Calculated properties

formula, space group, case, theory, result, observed
GeSi11, Cm, +1.2% biaxial strain in the (001) plane, GGA-PBE, unit-cell parameter a 13.04 Å; b 3.936 Å; lattice parameter c 10.93 Å; mass density 2.500 g/cm^3; ⟨dNN⟩ 2.382 Å; minimum first-shell distance around Ge 2.423 Å, -
TaAlO₄, "C2/m, #12", -, GGA-PBE, unit-cell parameter a 12.28 Å; b 3.819 Å; lattice parameter c 6.518 Å; mass density 6.199 g/cm^3; ⟨dNN⟩ 1.884 Å; β angle of the conventional unit cell 107.7 °, "a = 12.135, b = 3.776, c = 6.449 Å (database entry for the structure in Z. Anorg. Allg. Chem. 596, on the paper's own axes); TaAlO4 (alumotantite, Pbcn): density = 7.47 g/cm³"
Li2TaNbO6, C2, +1.5% biaxial strain in the (001) plane, GGA-PBE, unit-cell parameter a 5.175 Å; b 9.869 Å; lattice parameter c 5.168 Å; mass density 4.887 g/cm^3; ⟨dNN⟩ 1.980 Å; minimum first-shell distance around Ta 1.967 Å, -
AlBN₂, "Pmm2, #25", at 2 GPa, r2SCAN+D3(BJ), unit-cell parameter a 2.741 Å; b 6.484 Å; lattice parameter c 9.917 Å; mass density 2.480 g/cm^3; ⟨dNN⟩ 1.539 Å; minimum first-shell distance around N 1.413 Å, -
ordered Sc₀.₂₅Ga₀.₂₅Al₀.₅N, "Pm, #6", +1.5% uniaxial strain along [010], GGA-PBEsol, unit-cell parameter a 5.078 Å; b 3.270 Å; lattice parameter c 5.606 Å; mass density 4.008 g/cm^3; ⟨dNN⟩ 1.919 Å; minimum first-shell distance around Sc 2.026 Å, -
δ-NbN, -, at 10 GPa, GGA-PBE, unit-cell parameter a 4.378 Å; mass density 8.463 g/cm^3; ⟨dNN⟩ 2.189 Å; minimum first-shell distance around N 2.189 Å; longest N–X distance (X = first-shell neighbor) 2.189 Å; volume change -2.997 %, "NbN (fcc, Fm-3m) at ambient pressure: density = 8.4 g/cm³ (298 K); NbN (δ, cubic, Fm-3m) at ambient pressure: a = 4.39 Å"
Fe2GaP, P21, +1.5% biaxial strain in the (001) plane, GGA-PBEsol, unit-cell parameter a 4.572 Å; b 4.556 Å; lattice parameter c 4.451 Å; mass density 7.623 g/cm^3; ⟨dNN⟩ 2.245 Å; minimum first-shell distance around Ga 2.378 Å, -
InAuTe₂, "P6̄m2, #187", -, LDA, unit-cell parameter a 4.609 Å; lattice parameter c 21.33 Å; mass density 7.200 g/cm^3; ⟨dNN⟩ 2.756 Å; minimum first-shell distance around Au 2.661 Å; longest Au–X distance (X = first-shell neighbor) 2.887 Å, -
Cd₂PbTe₃, "Imm2, #44", -, GGA-PBEsol, unit-cell parameter a 4.631 Å; b 14.52 Å; lattice parameter c 6.724 Å; mass density 5.986 g/cm^3; ⟨dNN⟩ 2.847 Å, -
ordered InGa₀.₅Al₀.₅O₃, "P6̄m2, #187", -, LDA, unit-cell parameter a 3.259 Å; lattice parameter c 11.86 Å; mass density 6.428 g/cm^3; ⟨dNN⟩ 1.944 Å; minimum first-shell distance around Ga 1.882 Å; longest Ga–X distance (X = first-shell neighbor) 1.950 Å, -
AlFeO₃, "R32, #155", -, GGA-PBEsol, unit-cell parameter a 4.885 Å; lattice parameter c 13.31 Å; mass density 4.738 g/cm^3; ⟨dNN⟩ 1.883 Å; minimum first-shell distance around O 1.854 Å; longest O–X distance (X = first-shell neighbor) 2.002 Å, -
AlIn₅P₆, "P4̄m2, #115", at 1.5 GPa, GGA-PBEsol, unit-cell parameter a 4.082 Å; lattice parameter c 17.28 Å; mass density 4.539 g/cm^3; ⟨dNN⟩ 2.486 Å; minimum first-shell distance around In 2.519 Å; longest In–X distance (X = first-shell neighbor) 2.528 Å, -
TaLaP₂Cl₂, "R3̄m, #166", -, GGA-PBE, unit-cell parameter a 4.728 Å; lattice parameter c 21.62 Å; mass density 5.386 g/cm^3; ⟨dNN⟩ 2.608 Å; minimum first-shell distance around La 2.990 Å; longest La–X distance (X = first-shell neighbor) 3.268 Å, -
ordered Cd₀.₆Hg₀.₂Mg₀.₁Zn₀.₁Te, "Pm, #6", +2% biaxial strain in the (001) plane, GGA-PBE, unit-cell parameter a 8.213 Å; b 4.746 Å; lattice parameter c 18.86 Å; mass density 5.574 g/cm^3; ⟨dNN⟩ 2.834 Å; minimum first-shell distance around Te 2.686 Å, -
cubic perovskite NbSrO₃, -, -, GGA-PBEsol, unit-cell parameter a 4.019 Å; mass density 5.845 g/cm^3; ⟨dNN⟩ 2.176 Å; shortest interatomic distance involving Nb 2.010 Å, a = 4.023 Å (cubic perovskite)
ordered Sn₀.₅Si₀.₅C, "P6₃mc, #186", -, GGA-PBE, unit-cell parameter a 3.346 Å; lattice parameter c 11.01 Å; mass density 5.313 g/cm^3; ⟨dNN⟩ 1.963 Å, -
CuO, "P4₂/mmc, #131", -, r²SCAN, unit-cell parameter a 2.899 Å; lattice parameter c 5.135 Å; mass density 6.123 g/cm^3; ⟨dNN⟩ 1.936 Å; minimum first-shell distance around O 1.936 Å; longest O–X distance (X = first-shell neighbor) 1.936 Å, "CuO (tenorite, C2/c): density = 6.515 g/cm³ (X-ray density from cell volume, diffraction)"
PtHfSi, "F4̄3m, #216", -, GGA-PBE, unit-cell parameter a 6.096 Å; mass density 11.78 g/cm^3; ⟨dNN⟩ 2.640 Å; minimum first-shell distance around Hf 2.640 Å; longest Hf–X distance (X = first-shell neighbor) 2.640 Å, -
GaInNAs, "Pmm2, #25", -, GGA-PBEsol, unit-cell parameter a 3.540 Å; b 3.853 Å; lattice parameter c 5.455 Å; mass density 6.103 g/cm^3; ⟨dNN⟩ 2.176 Å; minimum first-shell distance around N 2.036 Å, -
ordered HfSnS₁.₅Se₂.₅, -, 2D slab, GGA-PBEsol, unit-cell parameter a 3.708 Å; b 12.87 Å; ⟨dNN⟩ 2.596 Å; thickness between the outermost atoms 3.476 Å, -
beta-Zn₂P₂O₇, "C2/m, #12", at 3 GPa, GGA-PBE, unit-cell parameter a 6.596 Å; b 8.326 Å; lattice parameter c 4.528 Å; mass density 4.205 g/cm^3; ⟨dNN⟩ 1.628 Å; mean distance d_avg of the 4 nearest atoms from the P site 1.546 Å, "Zn2P2O7 (α, C2/c) at ambient pressure: density = 4.1 g/cm³ (directly measured density)"
HfZr2N3, P-3m1, -, r²SCAN, unit-cell parameter a 3.221 Å; lattice parameter c 7.931 Å; mass density 9.388 g/cm^3; ⟨dNN⟩ 2.262 Å, -
ordered W₀.₈Mo₀.₂N, "P6̄m2, #187", +3% uniaxial strain along [0001], GGA-PBEsol, unit-cell parameter a 2.822 Å; lattice parameter c 14.79 Å; mass density 14.68 g/cm^3; ⟨dNN⟩ 2.186 Å; minimum first-shell distance around N 2.153 Å; longest N–X distance (X = first-shell neighbor) 2.243 Å, -
ZnSiN₂, "P3m1, #156", +0.75% biaxial strain in the (0001) plane, GGA-PBEsol, unit-cell parameter a 3.067 Å; lattice parameter c 5.193 Å; mass density 4.770 g/cm^3; ⟨dNN⟩ 1.786 Å; minimum first-shell distance around Zn 1.943 Å; longest Zn–X distance (X = first-shell neighbor) 2.086 Å, -